Calculated properties

vdW-DF run on BiLi2NbO6 (#148) finished: K0 = 97 GPa
PW91 run on AsCdClMg (#187) (remark: without LO-TO splitting) finished: highest optical phonon frequency at Γ = 223 cm⁻¹
DFT-PBE run on AlAsInP (#31) finished: V/N = 25 Å³ per atom
AM05 run on PY (#225) finished: density of electronic states g(E) within roughly 0.2 eV on either side of the Fermi level = 0.117 states/eV per atom, arithmetic mean of the Voigt and Reuss shear moduli = 62.40 GPa, Hill Young's modulus EH = 152.1 GPa, elastic stiffness constant C11 = 219.1 GPa, elastic stiffness constant C12 = 25.84 GPa, elastic stiffness constant C44 = 46.22 GPa
PET-OMat-S (machine-learned potential) run on ferrite (Fe), +1% biaxial strain in the (001) plane finished: strain energy = 1.614 meV/atom, average in-plane stress (tensile positive) = 2.212 GPa
PET-OMAD-S (machine-learned potential) run on InGaAlP3 (P3m1) finished: arithmetic mean of the Voigt and Reuss shear moduli = 36.50 GPa, Hill Young's modulus EH = 94.02 GPa, elastic stiffness constant C11 = 129.1 GPa, elastic stiffness constant C12 = 48.89 GPa, elastic stiffness constant C13 = 41.50 GPa, elastic stiffness constant C33 = 142.9 GPa
r2SCAN+rVV10 run on MoNbPt6 (#187), +2% uniaxial strain along [0001], other dimensions held finished: calculated E_gap = 0.0 eV
DFT-r2SCAN run on calcite-type GaBO3 (R-3c), +2.4% biaxial strain in the (0001) plane, other dimensions held (remark: doubtful) finished: hole eff. mass (directional harmonic avg.) = 1.474 m0
DFT-PBEsol run on GeSi3 (#42), -0.5% uniaxial strain along [001] finished: longest Ge bond length in the first coordination shell = 2.432 Å, mean transverse normal strain = 0.160 %
DFT (LDA) run on FeO4V (#65) finished: density of electronic states g(E) within roughly 0.2 eV on either side of the Fermi level = 0.727 states/eV per atom, spin polarisation near the Fermi level = -62.14 %, largest single-site spin moment (m_max) = 1.286 μB [experimental value: FeO4V (P-1): ordered moment 4.51 μB (for Fe, the largest of three sites, along the ellipse's major axis, at 2 K, by neutron diffraction)]
DFT-r2SCAN run on AgGaMg2Se4 (#31), +3.6% biaxial strain in the (010) plane, other dimensions held finished: ⟨dNN⟩ = 2.529 Å, minimum distance from Mg to its nearest neighbors = 2.622 Å, longest Mg bond length in the first coordination shell = 2.656 Å
DFT-r2SCAN run on zinc-blende ZnSe (F-43m), +2.4% biaxial strain in the (001) plane finished: conduction-band effective mass = 0.12 m0 [experimental value: unstrained ZnSe (F-43m): electron mass 0.16 m_e (298 K, density-of-states)]
MACE-MPA-0+D3(BJ) (machine-learned potential) run on Mo2Se3Te (Pmm2), -1.5% biaxial strain in the (010) plane finished: strain energy = 5.440 meV/atom, average in-plane stress (tensile positive) = -2.735 GPa
PBE+D3(BJ) run on Bi2S3Sb2Se3 (#160), +1.5% uniaxial strain along [1-100] (remark: doubtful: the gap is so narrow that the bands may be inverted) finished: hole eff. mass (directional harmonic avg.) = 0.377 m0
PET-OMat-S (machine-learned potential) run on TaMo (I41/amd) finished: energy relative to the Cmmm ordering = 3.963 meV/atom
DFT-PBE run on CdZn2O3 (P3m1) finished: heat of formation = -1.2 eV/atom